Computed values

Q: What does GGA-PBEsol give for K6Au2IBr3 in C2?
A: The ε(0) is 5.9.

Task: estimate the GGA-PBEsol result for CeAg2Cd in Fm-3m.
Answer: cell volume per atom 21.3 Å³ per atom

Q: What does PET-OMAD-S (machine-learned potential) give for Ba2GeSe4 in Ama2?
A: The cell volume per atom is 31.4 Å³ per atom.
When Ba2GeSe4 (P21/m) is measured, the volume is 30.72 Å³/atom (diffraction).

Task: estimate the MACE-MPA-0 (machine-learned potential) result for Nb4ZnC2P in P-6m2.
Answer: bulk modulus 178 GPa

Task: estimate the DFT-LDA result for TiSn2Se6 in C2/m.
Answer: DOS within ~0.2 eV of EF 0.296 states/eV per atom

Q: What does DFT-LDA give for Zr2SnS6 in C2/m?
A: The calculated direct gap Eg,dir is 0.676 eV.

Q: What does GGA-PBEsol give for Nb3Ir in Pm-3n?
A: The bulk modulus is 241 GPa.

Task: estimate the M11 result for GeSi2 in I-4m2 (-2% biaxial strain in the (001) plane).
Answer: calculated direct gap Eg,dir 5.439 eV

Task: estimate the DFT-LDA result for WCu2Ni in I4/mmm.
Answer: DOS within ~0.2 eV of EF 0.604 states/eV per atom and average electron speed at the Fermi level 2.889 10⁵ m/s

Task: estimate the vdW-DF-cx result for Mg2Cd5S7 in R3m.
Answer: calculated direct gap Eg,dir 1.538 eV

Q: What does r²SCAN give for RbCdBiF6 in P312?
A: The cell volume per atom is 20.6 Å³ per atom.

Q: What does r²SCAN give for MnGa2SO3 in P1 (remark: not the ground state; doubtful: two programs disagree under PBEsol)?
A: The largest on-site spin moment is 4.218 μ_B.